Simulation summary

lithium aluminum disulfide in Pna2_1, orthorhombic was studied in HSE06, where its computed least direct gap equals 5.41 eV.
Within r2SCAN, U2Pu3Nb2O12 in C2/m, monoclinic is found to have a formation energy of -3.30 eV/atom.
Within r2SCAN, Co2HfGe in Fm-3m, cubic is found to have a volume of 13.5 Å³/atom.
RbMn2N2 in I4/mmm, tetragonal was studied in r2SCAN, where its largest atomic moment equals 3.07 μB, its magnetisation equals 0.00 T, its size of the spin polarisation at Fermi level equals 0.0 % and its lead of parallel spins over the best other order equals -301 meV per magnetic atom.
Within r²SCAN+U, Mn2SnVO6 in P1, triclinic is found to have a net magnetic moment of 0.00 μB/atom.
rock-salt aluminum nitride was studied in HSE06, where its volume equals 8.2 Å³/atom. In the lab, AlN (P63mc) shows a volume of 10.43 Å³/atom (diffraction).
Within r2SCAN, TlInO2 in P63/mmc is found to have a volume of 15.4 Å³/atom.
Within r2SCAN, VCrNiGa in F-43m, cubic is found to have a net magnetic moment of 0.01 μB/atom.
CsCu2I3 in Cmcm, orthorhombic was studied in r²SCAN+rVV10, where its density equals 5.23 g/cm³, its energy above competing phases equals 6 meV/atom and its cohesive energy equals 2.96 eV/atom. In experiments on it, the density is 5.01 g/cm³ (single crystal).
Within PBE, 1T-Ta2CS2 in P-3m1 is found to have a density of 8.12 g/cm³, an energy above competing phases of -60 meV/atom, a cohesive energy of 7.00 eV/atom and a states at Fermi level of 0.27 per eV per atom.
Cs2SF6 in Pc, monoclinic was studied in r2SCAN, where its net magnetic moment equals 0.00 μB/atom.
Within HSE06, beryllium carbonate in P-6, hexagonal is found to have a computed least direct gap of 7.09 eV and a density of 1.31 g/cm³.
magnesium selenide in P4_2/mnm, tetragonal was studied in r²SCAN+rVV10, where its density equals 3.17 g/cm³, its energy above competing phases equals 49 meV/atom and its cohesive energy equals 3.68 eV/atom. Measurements on MgSe (phase not stated) find a density of 4.21 g/cm³ and a cohesive energy of 662 kJ/mol (heats of formation).
KCuHgS2 in I-4m2 was studied in HSE06, where its computed least direct gap equals 1.52 eV.
Ba6EuTe7 in R-3 was studied in PBE, where its largest atomic moment equals 6.89 μB, its magnetisation equals 0.14 T and its lead of parallel spins over the best other order equals 0.0 meV per magnetic atom.
magnesium carbonate in Pnma, orthorhombic was studied in PBE, where its formation energy equals -2.00 eV/atom. In the lab, MgCO3 (magnesite, R-3c) shows a formation enthalpy of -1095.8 kJ/mol (298.15 K).
Within r2SCAN, Ba2Ca3Fe2H13 in R3m, rhombohedral is found to have a largest atomic moment of 0.08 μB, a magnetisation of 0.04 T, a size of the spin polarisation at Fermi level of 11 % and a lead of parallel spins over the best other order of 239 meV per magnetic atom.
Within r2SCAN, BaZrWN4 in I-4, tetragonal is found to have a formation energy of -1.12 eV/atom.
Within r2SCAN, Li5Mg3MoO8F in R3 is found to have a formation energy of -2.56 eV/atom.
Within r²SCAN+U, Hf2Mo2I5Cl9 in P1, triclinic is found to have a largest atomic moment of 2.15 μB, a magnetisation of 0.00 T and a lead of parallel spins over the best other order of -107.6 meV per magnetic atom.
Within r²SCAN+rVV10, Cs3IO4 in Imm2, orthorhombic is found to have a density of 5.11 g/cm³, an energy above competing phases of 66 meV/atom and a cohesive energy of 3.20 eV/atom.
CaCoO(AsO4) in P-1, triclinic was studied in r2SCAN, where its density equals 4.46 g/cm³, its energy above competing phases equals 30 meV/atom and its cohesive energy equals 4.93 eV/atom.
Mo3Ni2N in P4132 was studied in r2SCAN, where its net magnetic moment equals 0.00 μB/atom.
Within r²SCAN+rVV10, Pb2PrI7 in P-1, triclinic (remark: 4f moments left out) is found to have a net magnetic moment of 0.00 μB/atom.